1. NbReS2Se2 in R3m: PBE+D3(BJ) formation energy -0.7 eV per atom
2. NaMgF3 in Cmcm, started as Cmcm: DFT-PBEsol formation energy -3.2 eV per atom [measured: NaMgF3 (Pnma): formation enthalpy = -1716 kJ/mol (298 K)]